At the r2SCAN level, DyPd2Pb [Fm-3m] shows a formation energy of -0.62 eV/atom.

According to HSE06, CoNi2Pt3Al6 [Pm] has a formation energy of -0.85 eV/atom.

At the r2SCAN level, SnNaH [P21/m] shows a formation energy of -0.16 eV/atom.

According to LDA, Ni4LaCaAs4 [P4/mmm] (remark: doubtful: it includes the strain energy of another functional's geometry) has a formation energy of -0.78 eV/atom.

According to SevenNet-0 (machine-learned potential), Pb4Si3 [R3m] has a formation energy of 0.46 eV/atom.

At the PET-OMat-S (machine-learned potential) level, Sn3SeTe2 [P-3m1] (P3m1 ordering, 17% unlike pairs) shows a formation energy of -0.34 eV/atom.

At the r2SCAN+rVV10 level, GaCo4Y4 [C2/m] shows a formation energy of -0.18 eV/atom.

According to MACE-MPA-0 (machine-learned potential), Cd3Be2Se4Te [Imm2] has a formation energy of -0.56 eV/atom.

According to PET-OMat-S (machine-learned potential), Sc4S3 [Cmmm] has a formation energy of -1.62 eV/atom.

At the MACE-MPA-0 (machine-learned potential) level, ZrCsI3 [P63/mmc] shows a formation energy of -1.23 eV/atom.

At the AM05 level, Bi2GeTe4 [I-4m2] (remark: doubtful: it includes the strain energy of another functional's geometry) shows a formation energy of -0.05 eV/atom. In the lab, Bi2GeTe4 (R-3m) shows a formation enthalpy of -149.8 kJ/mol (powder, 298 K, EMF of concentration cells).

According to LDA, AlCuZr [P-62m] (remark: doubtful: it includes the strain energy of another functional's geometry) has a formation energy of -0.46 eV/atom.

According to r2SCAN, Pb2Ga2O5 [Immm] has a formation energy of -1.37 eV/atom.

At the PBEsol level, Pb3ZnSe2Te2 [R3m] shows a formation energy of -0.37 eV/atom.

According to PET-MAD-S 1.6 (machine-learned potential), Al3AgHg4 [P4/mmm] has a formation energy of 0.22 eV/atom.

According to PBEsol, BiLiBa [P63/mmc] has a formation energy of -0.88 eV/atom.

According to PBEsol, TiCsSe2 [C2/c] has a formation energy of -1.21 eV/atom.

According to PBEsol, GaPtNiRu [F-43m] has a formation energy of -0.07 eV/atom.

According to LDA, AlGa7As2Sb6 [Pm] (remark: doubtful: it includes the strain energy of another functional's geometry) has a formation energy of -0.16 eV/atom.

According to r2SCAN, Co7K4O16 [P21] has a formation energy of -1.22 eV/atom.

At the BEEF-vdW level, C6H14AgN4O12 [P-1] (remark: doubtful: it includes the strain energy of another functional's geometry) shows a formation energy of -0.74 eV/atom.

At the r2SCAN+D3(BJ) level, SnW3S7Te [P3m1] shows a formation energy of -0.61 eV/atom.

At the rev-vdW-DF2 level, Al3Ga4As7 [P1] (remark: doubtful: it includes the strain energy of another functional's geometry) shows a formation energy of -0.39 eV/atom.

According to MACE-MPA-0 (machine-learned potential), HAlTeO5 [C2/c] has a formation energy of -1.66 eV/atom.

According to r2SCAN+rVV10, Ni4Y2MgGe3 [P-4m2] (remark: doubtful: it includes the strain energy of another functional's geometry) has a formation energy of -0.65 eV/atom.

At the optB88-vdW level, Ru5HfSi4 [P4/mmm] (remark: doubtful: it includes the strain energy of another functional's geometry) shows a formation energy of -0.46 eV/atom.

At the HSE06 level, IrBO3 [R-3c] (remark: doubtful: it includes the strain energy of another functional's geometry) shows a formation energy of -1.60 eV/atom.

At the LDA level, CoAgRu [Pmm2] (remark: doubtful: it includes the strain energy of another functional's geometry) shows a formation energy of 0.48 eV/atom.

At the SevenNet-0 (machine-learned potential) level, AgRh8 [I4/mmm] (remark: doubtful: it relaxed to a cell whose proportions differ from the given one's by over 8%) shows a formation energy of 0.13 eV/atom.

According to PBEsol, Sb3Al2N3P2 [Cm] has a formation energy of -0.10 eV/atom.

According to r2SCAN, SnMgP2O8 [C2/m] has a formation energy of -2.48 eV/atom.

At the PET-OMat-S (machine-learned potential) level, PbNi5As [P4/mmm] shows a formation energy of -0.03 eV/atom.